Calculated properties

At the GGA-PBE level, K4Li2Y3H11 [I4mm] shows an average volume per atom of 17.2 Å³/atom.
At the r²SCAN level, cubic titanium monohydride [Fm3̄m, No. 225] shows an average volume per atom of 10.0 Å³/atom.
According to PBE0, cubic yttrium aluminum fluoride (YAlF₆) [Fm3̄m, No. 225] has an average volume per atom of 15.7 Å³/atom.
According to r2SCAN+U, 6H-rubidium trichloromanganate has an average volume per atom of 26.6 Å³/atom.
At the r2SCAN+rVV10 level, monoclinic lithium strontium silver telluride (LiSrAgTe₂) [P2/m, No. 10] shows an average volume per atom of 28.6 Å³/atom.
In the lab, PbF2 (Pnma) shows a volume of 15.91 Å³/atom (diffraction). At the PBE0 level, α-plumbous fluoride shows an average volume per atom of 16.6 Å³/atom.
Experimentally, FeSO4 (Pnma) has a volume of 11.81 Å³/atom (293 K, diffraction). According to GGA-PBEsol, FeSO4 [Cmcm] has an average volume per atom of 11.1 Å³/atom.
Experimentally, MoCl3 (C2/c) has a volume of 22.32 Å³/atom (diffraction). According to r2SCAN+rVV10, orthorhombic molybdenum(III) chloride [Pmmn, No. 59] has an average volume per atom of 24.2 Å³/atom.
At the r²SCAN level, monoclinic rubidium manganese sulfide (Rb₂Mn₅S₆) [Cm, No. 8] shows an average volume per atom of 25.8 Å³/atom.
As measured, NaFeS2 (I222) has a volume of 22.84 Å³/atom (diffraction). At the r²SCAN level, NaFeS2 [R3] shows an average volume per atom of 26.4 Å³/atom.
At the r2SCAN+rVV10 level, tetragonal O6 Sb1 Sn1 Tl1 [P4̄2₁m, No. 113] shows an average volume per atom of 12.6 Å³/atom.
At the r²SCAN level, rhombohedral bismuth chloride (Bi₂Cl₉) [R3̄, No. 148] shows an average volume per atom of 40.1 Å³/atom.
Experiment gives La5Sn3I (P63/mcm) a volume of 31.45 Å³/atom (diffraction). According to GGA-PBE, La5Sn3I [P63/mcm] has an average volume per atom of 32.9 Å³/atom.
Experiment gives LiFeP2O7 (P21) a volume of 11.51 Å³/atom (diffraction). At the r2SCAN+U level, monoclinic lithium iron(III) diphosphate [P2₁, No. 4] shows an average volume per atom of 11.7 Å³/atom.
At the r²SCAN level, orthorhombic Re-Rh compound Re₂Rh [Cmcm, No. 63] shows an average volume per atom of 14.3 Å³/atom.
At the r²SCAN level, hexagonal barium gold phosphide (BaAuP) [P6̄m2, No. 187] shows an average volume per atom of 25.8 Å³/atom.
Measurements on LaOCl (P4/nmm) find a volume of 19.46 Å³/atom (diffraction). According to r2SCAN+D4, tetragonal lanthanum oxide chloride [P4/nmm, No. 129] has an average volume per atom of 19.4 Å³/atom.
According to r²SCAN, Lu2Ni2In [P4/mbm] has an average volume per atom of 18.6 Å³/atom.
At the r²SCAN level, cubic Sc-Hf-Cu compound ScHfCu₂ [Fm3̄m, No. 225] shows an average volume per atom of 16.8 Å³/atom.
According to r²SCAN, Na3LaBr6 [R3] has an average volume per atom of 32.4 Å³/atom.
Experiment gives EuMn2Sb2 (P-3m1) a volume of 27.71 Å³/atom (diffraction). At the r²SCAN level, trigonal europium manganese antimonide (EuMn₂Sb₂) [P3̄m1, No. 164] shows an average volume per atom of 27.2 Å³/atom.
At the r2SCAN+rVV10 level, monoclinic silver gold indium selenide (Ag₃Au₂InSe₄) [P2₁, No. 4] shows an average volume per atom of 23.3 Å³/atom.
At the r2SCAN+U level, cubic rubidium iron chloride (Rb₂FeCl₆) [Fm3̄m, No. 225] shows an average volume per atom of 26.9 Å³/atom.
At the r²SCAN level, monoclinic platinum rhodium oxide (PtRh₂O₄) [Pm, No. 6] shows an average volume per atom of 11.1 Å³/atom.